First-principles data

- GeSnO4 [Cmmm], +3% uniaxial strain along [010]: PBEsol lattice parameter a 6.477 angstrom, unit-cell edge length b 6.759 angstrom, unit-cell edge length c 3.034 angstrom, density 6.384 g/cm3, average distance from each atom to its closest neighbor 1.937 angstrom, minimum first-shell distance around Sn 2.026 angstrom
- FeNi [R-3m]: PBEsol lattice parameter a 2.472 angstrom, unit-cell edge length c 12.21 angstrom, density 8.832 g/cm3, average distance from each atom to its closest neighbor 2.472 angstrom; vs lab value: FeNi (tetrataenite, P4/mmm): density 8.275 g/cm³ (calculated from cell)
- ordered MoSe1.5Te0.5 [P3m1], (0001) in-plane biaxial strain of -1.5%: PBE+D3(BJ) lattice parameter a 3.281 angstrom, unit-cell edge length c 13.05 angstrom, density 7.595 g/cm3, average distance from each atom to its closest neighbor 2.553 angstrom, minimum first-shell distance around Mo 2.518 angstrom, longest Mo bond length in the first coordination shell 2.698 angstrom
- cubic ZrO2 [Fm-3m], at 6 GPa: PBE lattice parameter a 5.075 angstrom, density 6.262 g/cm3, average distance from each atom to its closest neighbor 2.197 angstrom, minimum first-shell distance around Zr 2.197 angstrom, longest Zr bond length in the first coordination shell 2.197 angstrom, relative change in volume ΔV/V0 -2.385 %; vs lab value: ZrO2 (cubic, Fm-3m) at ambient pressure: a = 5.1 Å (CaO-stabilized, rounded value), density 5.9 g/cm³ (stabilised with CaO)
- ordered Si0.5Ge0.2Sn0.3 [R3m], (0001) in-plane biaxial strain of -4.5%: PBEsol lattice parameter a 3.896 angstrom, unit-cell edge length c 52.98 angstrom, density 4.591 g/cm3, average distance from each atom to its closest neighbor 2.439 angstrom, minimum first-shell distance around Si 2.350 angstrom, longest Si bond length in the first coordination shell 2.545 angstrom
- Al7Au3Lu [R-3c]: r2SCAN lattice parameter a 8.014 angstrom, unit-cell edge length c 20.89 angstrom, density 8.184 g/cm3, average distance from each atom to its closest neighbor 2.629 angstrom, minimum first-shell distance around Lu 3.214 angstrom, longest Lu bond length in the first coordination shell 3.343 angstrom; vs lab value: a = 7.991 Å (single crystal, 295 K, single-crystal X-ray diffraction)
- In2GaAlO6 [P-6m2], at 6 GPa: PBE lattice parameter a 3.294 angstrom, unit-cell edge length c 11.99 angstrom, density 6.223 g/cm3, average distance from each atom to its closest neighbor 1.963 angstrom, minimum first-shell distance around O 1.867 angstrom, longest O bond length in the first coordination shell 2.185 angstrom
- ordered Sn0.5Ge0.5 [Imm2]: r2SCAN lattice parameter a 4.324 angstrom, unit-cell edge length b 4.334 angstrom, unit-cell edge length c 18.47 angstrom, density 5.509 g/cm3, average distance from each atom to its closest neighbor 2.616 angstrom, minimum first-shell distance around Ge 2.545 angstrom
- NTa2 [P-3m1], -3.6% strain applied along the [0001] axis: PBEsol lattice parameter a 3.124 angstrom, unit-cell edge length c 4.647 angstrom, density 15.89 g/cm3, average distance from each atom to its closest neighbor 2.149 angstrom, minimum first-shell distance around Ta 2.149 angstrom, longest Ta bond length in the first coordination shell 2.149 angstrom; vs lab value: unstrained NTa2 (Mo2C type, pseudohexagonal, P-3m1): a = 3.048, c = 4.918 Å; unstrained NTa2 (phase not stated): density 15.42 g/cm³ (300 K)
- AsB3P2 [I-4m2]: r2SCAN lattice parameter a 3.263 angstrom, unit-cell edge length c 13.86 angstrom, density 3.810 g/cm3, average distance from each atom to its closest neighbor 1.986 angstrom, minimum first-shell distance around As 2.044 angstrom, longest As bond length in the first coordination shell 2.044 angstrom
- PSTe2Y2 [P-3m1], pressurized to 4 GPa: r2SCAN lattice parameter a 3.851 angstrom, unit-cell edge length c 10.92 angstrom, density 5.875 g/cm3, average distance from each atom to its closest neighbor 2.762 angstrom, minimum first-shell distance around P 2.845 angstrom, longest P bond length in the first coordination shell 2.845 angstrom
- W: PBE lattice parameter a 3.183 angstrom, density 18.93 g/cm3, average distance from each atom to its closest neighbor 2.757 angstrom; vs lab value: a = 3.158 Å (bcc, 298 K), density 19.3 g/cm³ (bcc, wire)
- AlAsGaSb [P3m1], +0.5% strain applied along the [1-100] axis: PBE lattice parameter a 4.242 angstrom, unit-cell edge length c 20.72 angstrom, density 4.544 g/cm3, average distance from each atom to its closest neighbor 2.556 angstrom, minimum first-shell distance around Al 2.492 angstrom, longest Al bond length in the first coordination shell 2.691 angstrom
- Co6Pd [P-3m1]: PBEsol lattice parameter a 2.520 angstrom, unit-cell edge length c 28.20 angstrom, density 9.854 g/cm3, average distance from each atom to its closest neighbor 2.430 angstrom
- Co3Cr3Ir2 [P-6m2], (0001) in-plane biaxial strain of +0.8%: LDA lattice parameter a 5.116 angstrom, unit-cell edge length c 3.993 angstrom, density 13.16 g/cm3, average distance from each atom to its closest neighbor 2.464 angstrom, minimum first-shell distance around Co 2.451 angstrom, longest Co bond length in the first coordination shell 2.633 angstrom
- B2BaFe2O7 [Cmcm]: PBE+U lattice parameter a 12.16 angstrom, unit-cell edge length b 8.740 angstrom, unit-cell edge length c 5.926 angstrom
- GaIn3S2Se2 [P3m1], (0001) in-plane biaxial strain of +3%: PBE+D3(BJ) lattice parameter a 4.003 angstrom, unit-cell edge length c 15.95 angstrom, density 4.773 g/cm3, average distance from each atom to its closest neighbor 2.582 angstrom, minimum first-shell distance around Se 2.551 angstrom, longest Se bond length in the first coordination shell 2.655 angstrom
- Mg2O3Zn [C2/m]: PBE lattice parameter a 5.245 angstrom, unit-cell edge length b 9.078 angstrom, unit-cell edge length c 5.235 angstrom, density 4.581 g/cm3, average distance from each atom to its closest neighbor 2.123 angstrom, β (conventional cell) 109.6 °
- Bi2CaPd4Zr [R-3m], pressurized to 4 GPa: PBEsol lattice parameter a 4.723 angstrom, unit-cell edge length c 23.48 angstrom, density 10.71 g/cm3, average distance from each atom to its closest neighbor 2.775 angstrom, minimum first-shell distance around Zr 2.669 angstrom, longest Zr bond length in the first coordination shell 2.829 angstrom
- InN2OTa [C2/m], pressurized to 12 GPa: PBEsol lattice parameter a 7.605 angstrom, unit-cell edge length b 7.716 angstrom, unit-cell edge length c 5.310 angstrom, density 9.822 g/cm3, average distance from each atom to its closest neighbor 2.029 angstrom, minimum first-shell distance around Ta 1.999 angstrom
- PbZnS2 [P-6m2], at 1.5 GPa: rev-vdW-DF2 lattice parameter a 3.852 angstrom, unit-cell edge length c 16.35 angstrom, density 5.322 g/cm3, average distance from each atom to its closest neighbor 2.454 angstrom, minimum first-shell distance around Zn 2.231 angstrom, longest Zn bond length in the first coordination shell 2.231 angstrom
- C2SiTi [P63mc]: PBEsol lattice parameter a 3.221 angstrom, unit-cell edge length c 10.29 angstrom, density 3.591 g/cm3, average distance from each atom to its closest neighbor 1.914 angstrom
- CrN2W [Pmm2]: PBEsol lattice parameter a 2.740 angstrom, unit-cell edge length b 2.774 angstrom, unit-cell edge length c 4.767 angstrom, density 12.09 g/cm3, average distance from each atom to its closest neighbor 2.090 angstrom, minimum first-shell distance around N 2.076 angstrom
- KCuVN2 [P-4m2]: PBEsol lattice parameter a 3.491 angstrom, unit-cell edge length c 6.144 angstrom, density 4.028 g/cm3, average distance from each atom to its closest neighbor 2.133 angstrom, minimum first-shell distance around V 1.975 angstrom, longest V bond length in the first coordination shell 1.975 angstrom
- Cs2AgGaCl6 [P-3m1]: PBE lattice parameter a 7.403 angstrom, unit-cell edge length c 6.736 angstrom, density 3.408 g/cm3, average distance from each atom to its closest neighbor 2.707 angstrom, minimum first-shell distance around Ag 2.772 angstrom, longest Ag bond length in the first coordination shell 2.772 angstrom
- tetragonal BiFeO3, pressurized to 1 GPa: rev-vdW-DF2 lattice parameter a 3.708 angstrom, unit-cell edge length c 4.711 angstrom, density 8.019 g/cm3, average distance from each atom to its closest neighbor 1.993 angstrom, minimum first-shell distance around O 1.855 angstrom, longest O bond length in the first coordination shell 1.962 angstrom; vs lab value: BiFeO3 (R3c) at ambient pressure: density 8.38 g/cm³ (bulk)
- Ge3NiPd5 [Amm2]: PBEsol lattice parameter a 3.452 angstrom, unit-cell edge length b 11.41 angstrom, unit-cell edge length c 6.505 angstrom, density 10.48 g/cm3, average distance from each atom to its closest neighbor 2.454 angstrom, minimum first-shell distance around Ge 2.377 angstrom
- Al2C4Nb3Ti3 [P3m1]: PBEsol lattice parameter a 3.075 angstrom, unit-cell edge length c 18.64 angstrom, density 5.704 g/cm3, average distance from each atom to its closest neighbor 2.251 angstrom, minimum first-shell distance around C 2.068 angstrom, longest C bond length in the first coordination shell 2.197 angstrom
- Al3As2InN2 [P3m1], ordered P3m1 structure with 33% unlike-atom pairs: PBE lattice parameter a 3.692 angstrom, unit-cell edge length c 12.13 angstrom, density 4.332 g/cm3, average distance from each atom to its closest neighbor 2.092 angstrom
- ordered Ge0.25Si0.75O2 [Pmmm]: PBEsol lattice parameter a 2.734 angstrom, unit-cell edge length b 6.004 angstrom, unit-cell edge length c 6.033 angstrom, density 4.778 g/cm3, average distance from each atom to its closest neighbor 1.787 angstrom
- ordered Hf0.5Ti0.5O2 [I-4m2]: PBEsol lattice parameter a 3.878 angstrom, unit-cell edge length c 10.03 angstrom, density 6.396 g/cm3, average distance from each atom to its closest neighbor 1.978 angstrom, minimum first-shell distance around Hf 2.012 angstrom, longest Hf bond length in the first coordination shell 2.133 angstrom; vs lab value: Hf0.5Ti0.5O2 (Pbcn): density 7.21 g/cm³
- MoReS4 [P-3m1]: rev-vdW-DF2 lattice parameter a 3.163 angstrom, unit-cell edge length c 24.39 angstrom, density 6.449 g/cm3, average distance from each atom to its closest neighbor 2.406 angstrom